Crystal  Space group  Case  Theory  Remark  Result  lab value
NiCuAl  I4mm, No. 107  +2% biaxial strain in the (100) plane  GGA-PBEsol  doubtful  half-trace of the in-plane stress tensor (compression negative) 1.320 GPa  -
rock-salt AlP  Fm-3m  -  GGA-PBE  -  volume per atom 16 Å^3/atom  -
ZrNb₂N₃  Immm, No. 71  +2% biaxial strain in the (001) plane  GGA-PBEsol  -  electronic density of states near the Fermi level (within about 0.2 eV) 0.436 states/eV per atom; E_strained − E_unstrained 13.96 meV per atom; half-trace of the in-plane stress tensor (compression negative) 9.765 GPa  -
Li2As3  C2/m  -  rev-vdW-DF2  doubtful: it includes the strain energy of another functional's geometry  formation energy per atom -0.3 eV atom⁻¹  -
ordered GaTe₀.₅Se₀.₅  R3m, No. 160  -0.5% biaxial strain in the (0001) plane  PBE+D3(BJ)  without LO-TO splitting  highest Γ-point phonon frequency 295 cm⁻¹  -
CdZnSeTe  P3m1, No. 156  +1% biaxial strain in the (0001) plane, other dimensions held  GGA-PBE  -  E_strained − E_unstrained 1.665 meV per atom; half-trace of the in-plane stress tensor (compression negative) 0.866 GPa  -
Hf₂CN  Cm, No. 8  -  r²SCAN  doubtful: it includes the strain energy of another functional's geometry  energy relative to the C2/m ordering -0.627 meV per atom  -
Na2Mg2CS  P4mm  -  GGA-PBEsol  -  CBM effective mass 0.17 m_0  -
In₃Ga₃P₅As  P3m1, No. 156  +1.5% shear strain between [1-100] and [0001]  PBE0@PBE  -  theoretical band-gap energy 1.4 eV  -
Fe₃Co₂Ni  Cmmm, No. 65  +2% biaxial strain in the (001) plane  EAM (force field)  doubtful: it relaxed to a cell whose proportions differ from the given one's by over 8%  E_strained − E_unstrained 2.941 meV per atom; half-trace of the in-plane stress tensor (compression negative) 2.151 GPa  -
ordered Zr₀.₂₅Ti₀.₇₅S₂  -  sheet  PBE+rVV10L  -  E_vac − E_VBM 6.0 eV  -
PdSb₂  C2/c, No. 15  -  GGA-PBEsol  -  volume per atom 25 Å^3/atom  PdSb2 (Pa-3): volume 22.45 Å³/atom (diffraction)